At the PET-OMat-S (machine-learned potential) level, Co<sub>2</sub>PtPd [P4/nmm] (remark: without LO-TO splitting) shows an ω<sub>max</sub>(Γ) of 256 cm⁻¹. At the r2SCAN-L level, Nb<sub>2</sub>SiC [P6<sub>3</sub>/mmc] shows a density of electronic states g(E) within roughly 0.2 eV on either side of the Fermi level of 0.351 states/eV per atom. At the TM level, Pt<sub>4</sub>NiCu<sub>5</sub> [P4/mmm] ((001) biaxial strain, ε = +2%) shows a net spin moment of 0.05 μB per atom. According to r2SCAN+D3(BJ), HfTaSnTe<sub>6</sub> [P3m1] (+3% uniaxial strain parallel to [11-20]) has an average volume per atom of 30.6 A^3/atom. According to BLYP, RuCuCo2Al4 [I4/mmm] has a formation energy from the elements of -0.52 eV atom⁻¹. At the GFN1-xTB (tight binding) level, GaB7N8 [Imm2] shows an average volume per atom of 10.5 A^3/atom. According to MS-B86bl, ordered InAs<sub>0.8</sub>Sb<sub>0.2</sub> [R-3m] has a density of electronic states g(E) within roughly 0.2 eV on either side of the Fermi level of 0.540 states/eV per atom. According to PET-OMat-S (machine-learned potential), MoIr<sub>5</sub> [Cmmm] has a VRH shear modulus G of 197.3 GPa, an aggregate Young's modulus Y (VRH) of 492.7 GPa, a Poisson's ratio (Voigt–Reuss–Hill average) of 0.248, a longitudinal sound speed in the polycrystalline material of 5.432 km s⁻¹, a transverse wave speed c<sub>T</sub> in a polycrystalline solid of 3.142 km s⁻¹ and a Debye temperature from elastic constants of 424.5 K. According to MS1, HfTa<sub>2</sub>Pt<sub>2</sub>S<sub>10</sub> [C2/m] (at p = 4.5 GPa) has an optical reflectance for 589 nm light of 37.95 %, an index of refraction n for 589 nm light of 3.215, an extinction coefficient at 589 nm of 1.720, an index of refraction n for 193 nm light of 2.198 and an extinction coefficient at 193 nm of 1.603. According to MACE-MPA-0 (machine-learned potential), La<sub>2</sub>In<sub>2</sub>Ge [Cmcm] has an average volume per atom of 29.0 A^3/atom. At the r²SCAN level, MgY<sub>2</sub>SiO<sub>6</sub> [R-3] shows a formation energy from the elements of -3.48 eV atom⁻¹. According to r²SCAN, Ba<sub>2</sub>PtCuAl<sub>4</sub> [Amm2] has a lowest q = 0 optical phonon frequency ν<sub>opt</sub> (minus sign if imaginary) of 55.08 cm⁻¹. At the HSE06 level, TiNiAl4 [F222] shows an average volume per atom of 14.9 A^3/atom. According to r²SCAN, Ba<sub>7</sub>Bi<sub>3</sub>N<sub>2</sub> [I4/mmm] has a density of electronic states g(E) within roughly 0.4 eV on either side of the Fermi level of 0.642 states/eV per atom. According to rVV10, CS<sub>2</sub> (carbon disulfide) [P4<sub>2</sub>/mnm] (at p = 2 GPa) (remark: without LO-TO splitting) has an ω<sub>max</sub>(Γ) of 1479 cm⁻¹. Experimentally, CS2 (Cmce) at ambient pressure has a highest zone-centre phonon of 1530 cm⁻¹ (ATR infrared). At the r2SCAN+SOC level, Ni<sub>2</sub>AuIn<sub>2</sub> [P3m1] (at p = 4 GPa) shows an average volume per atom of 16.3 A^3/atom.